Calculated properties

According to r2SCAN+rVV10, filled skutterudite Os4LaSb12 has a longitudinal speed of sound of 4.54 km/s, a transverse speed of sound of 2.56 km/s and a Debye temperature of 292 K. Experiment gives Os4LaSb12 (Im-3) a Debye temperature of 270 K (single crystal, calorimetric, relaxation calorimetry).
According to PBE+D3, zinc-blende InAs (space group F-43m) has an elastic constant C33 of 75.5 GPa, an elastic constant C44 of 34.6 GPa and an elastic constant C66 of 34.6 GPa. When InAs (F-43m) is measured, the C44 is 39.6 GPa.
According to vdW-DF3-opt2, AuCdCsS2 (space group No. 67) has a lattice constant a of 6.554 Å, a lattice constant b of 13.809 Å and a lattice constant c of 6.114 Å. Experimentally, AuCdCsS2 (Cmme) has a = 6.583, b = 14.055, c = 6.037 Å (diffraction, on the paper's own axes).
At the revPBE, under hydrostatic pressure level, manganese tungsten oxide (space group No. 13) shows a bulk modulus of 97 GPa. Experiment gives it a bulk modulus of 131 GPa (single crystal, high-pressure single-crystal diffraction of Macavei and Schulz).
At the r2SCAN+D3, with HSE06's ε∞ level, BaNiF4 (space group Cmc21) shows a static permittivity of 9.7.
According to revTPSS, CoPS3 (space group C2/m) (remark: it relaxed far from the starting structure; in its own antiferromagnetic order) has a net moment of 0.00 μB per atom.
According to DFT-LDA, monticellite (calcium magnesium orthosilicate) (space group No. 62) has an elastic constant C33 of 242 GPa, an elastic constant C44 of 65.9 GPa and an elastic constant C66 of 51.9 GPa.
According to OFR2, weissbergite (thallium antimony disulfide) has a computed least direct gap of 1.36 eV. Experiment gives it a smallest direct gap of 1.69 eV (300 K, reflectivity).